Simulation summary

* cubic tantalum nickel silicide (TaNiSi) in #216: PBEsol+DMFT calculated band gap 0.00 eV
* chalcopyrite silver aluminium sulfide, +1% strain applied along the [001] axis: HSE calculated band gap 3.17 eV; vs observed: unstrained AgAlS2 (I-42d): band gap = 3.13 eV (single crystal, room-temperature gap)
* LaNiSiN in P4/nmm: DFT-LDA calculated band gap 0.00 eV
* Pb3Sn3Se2Te4 in C2/m: HSE calculated band gap 0.47 eV
* orthorhombic InSbS₃ in #36, +1.2% strain applied along the [010] axis: rVV10 calculated band gap 0.68 eV
* Lu2Zr2O7 in C2/m: DD-RSH-CAM calculated band gap 7.45 eV
* orthorhombic lanthanum scandate, under biaxial strain of +1.6% in the (001) plane: r²SCAN calculated band gap 4.47 eV; vs observed: unstrained LaScO3 (Pnma): band gap = 6.0 eV (onset of optical conductivity)
* MnCu8 in I4/mmm, on the lattice of MnPt8: HSEsol calculated band gap 0.00 eV
* tetragonal ordered CuGe₀.₅Si₀.₅As₂ in #121: HSE calculated band gap 0.00 eV
* trigonal TaVSiC₃ in #156: HSE calculated band gap 0.00 eV
* CaTlSCl in R3m: DD-PBE0 calculated band gap 3.81 eV
* orthorhombic cadmium diphosphide: M06-SX calculated band gap 2.15 eV; vs observed: CdP2 (phase not stated): band gap = 2.02 eV